DFT results

## MgPdGa in I4mm, #107
WC results
V/N: 16.0 Å3/atom

## C8H5IN2O6 in P-1
LDA results
remark: doubtful
hole conductivity effective mass (directional harmonic mean): 7.266 m₀

## InGa2 in I4/mmm, #139, (001) plane strained biaxially by +2%
r2SCAN+SOC results
remark: doubtful: the k-mesh, or the interpolation on it, may be too coarse
V/N: 21.4 Å3/atom

## C13H10N4O5 in C2, #5, (010) plane strained biaxially by +3%
r2SCAN+D3(BJ) results
strain energy E_s: 1.492 meV/atom
mean in-plane normal stress in the tension-positive convention: 0.754 GPa

## 2H-AgAlO2
HSE06 results
unit-cell parameter a: 2.889 Å
cell length c: 12.22 Å
calculated density: 6.276 g/cm³
mean NN distance: 1.966 Å
shortest O–neighbor distance in the first coordination shell: 1.921 Å
maximum distance from O to its first-shell neighbors: 2.101 Å
measured: a = 2.896, c = 12.219 Å (structure determination)

## CsKI2O6 in Pm, #6
r²SCAN results
V/N: 19.1 Å3/atom

## FeAsP in P2/m, #10
r²SCAN results
V/N: 13.8 Å3/atom

## PtSe2O8 in C2/m
r2SCAN+rVV10 results
incompressibility: 26 GPa

## MnAg4Sn in R3m
PET-OMat-S (machine-learned potential) results
V/N: 19.8 Å3/atom

## AgTeS2 in Pmn21, #31
HISS+SOC results
theoretical band-gap energy: 0.00 eV

## Sb2Se2Te in R3m, +1.5% shear strain between [11-20] and [1-100]
r2SCAN+D4 results
strain energy E_s: 0.636 meV/atom
tangential stress: 0.466 GPa

## YbBiO4 in I41/amd, #141
HSE06 results
remark: doubtful: the cell is unstable against strain in DFT
arithmetic mean of the Voigt and Reuss shear moduli: 29.86 GPa
VRH Young's modulus: 83.22 GPa
second-order elastic constant C11: 209.9 GPa
second-order elastic constant C12: 58.29 GPa
second-order elastic constant C13: 92.83 GPa
second-order elastic constant C33: 295.9 GPa

## α-SnSe
r2SCAN+rVV10 results
V/N: 27.4 Å3/atom
measured: SnSe (Fm-3m): volume = 27.27 Å³/atom (diffraction)

## Nb3Ge2 in P4/mbm, #127
r²SCAN results
V/N: 16.7 Å3/atom

## Cu2ZnCl4 in I-42m, #121
MACE-MPA-0 (machine-learned potential) results
heat of formation: -0.83 eV/atom

## C6H15N3O7 in P21, #4
HSE06+D3(BJ) results
theoretical smallest direct gap: 5.478 eV